1. SnTe3 in Cmcm: r2SCAN+rVV10 unscreened Drude plasma energy 5.65 eV, smallest eigenvalue of the unscreened plasma frequency tensor 2.15 eV, lowest plasmon frequency 5.59 eV, plasmonic FOM (−Re ε/Im ε) at 633 nm 0.55, total solar absorptance of an opaque surface 32 %, daylight transmittance of a 10 nm film 25 %
2. TbRh2Ge2 in I4/mmm: r²SCAN volume 17.4 Å3/atom [expt.: volume 17.43 Å³/atom (diffraction)]
3. Ta2NbMoTe8 in Imm2: r2SCAN+rVV10 magnetic moment 0.00 Bohr magnetons per atom
4. KGaH2 in Pnma: r²SCAN hull distance 0.0 meV atom⁻¹, atomization energy per atom 2.40 eV/atom, density ρ 2.59 g/cm3
5. C5H5N5O2 in P-1: r2SCAN+rVV10 volume 9.7 Å3/atom [expt.: volume 10.46 Å³/atom (295 K, diffraction)]
6. Rb2NaCdF6 in Fm-3m: HSE06 calculated E_gap 0.20 eV
7. Sr2AgZn3Ge4 in P-4m2: r²SCAN Ge 4p electron count per atom (filled states) 3.7, centre of gravity of the occupied Ge 4p states with respect to the Fermi energy -2.64 eV
8. Cr4As3P in Pmm2: r²SCAN mean Bader charge on chromium atoms 1.02 e, mean Bader charge on arsenic atoms -0.97 e, mean Bader charge on phosphorus atoms -1.17 e
9. Ca2Fe(BO3)2 in C2/m: r2SCAN+U VB1–VB2 splitting in the spin channel of the VBM 1.10 eV
10. Co2RhAl8 in Immm: r²SCAN interband ε2 at 3 eV 19, interband ε2 at 5 eV 15
11. La6CoRhPt2 in R3: r²SCAN interband ε2 at 0.5 eV 58, interband ε2 at 0.75 eV 47, interband ε2 at 1 eV 37, interband ε2 at 1.25 eV 29, interband ε2 at 1.5 eV 25, interband ε2 at 2 eV 16
12. Ba2CuMo2F14 in C2/c: HSE06 calculated direct gap Eg^dir 2.56 eV